[r²SCAN] InGa5As3Sb3 in P3m1, +1.6% biaxial strain in the (0001) plane: cell length a = 4.300 Å, length of lattice vector c = 20.55 Å, crystal density = 5.318 g/cm³, average nearest-neighbor distance = 2.569 Å, shortest In–neighbor distance in the first coordination shell = 2.642 Å, longest In–X distance (X = first-shell neighbor) = 2.648 Å
[r²SCAN] tetragonal SrCuO2, +3.6% axial strain in the [110] direction: cell length a = 3.960 Å, length of lattice vector c = 3.426 Å, crystal density = 5.667 g/cm³, average nearest-neighbor distance = 2.139 Å, shortest O–neighbor distance in the first coordination shell = 1.980 Å, longest O–X distance (X = first-shell neighbor) = 1.980 Å [experimental value: unstrained SrCuO2 (Cmcm): density 5.32 g/cm³ (single crystal, X-ray density); unstrained SrCuO2 (P4/mmm): a = 3.926, c = 3.432 Å (powder)]
[r²SCAN] Rh2Sb in Fm-3m: cell length a = 5.996 Å, crystal density = 10.09 g/cm³, average nearest-neighbor distance = 2.596 Å
[PBEsol] CrFe2Pd2 in Fmmm (remark: doubtful): cell length a = 3.718 Å, b = 3.716 Å, length of lattice vector c = 18.09 Å, crystal density = 10.01 g/cm³, average nearest-neighbor distance = 2.530 Å, mean nearest-neighbour (NN) distance of chromium for a coordination number of 8 = 2.469 Å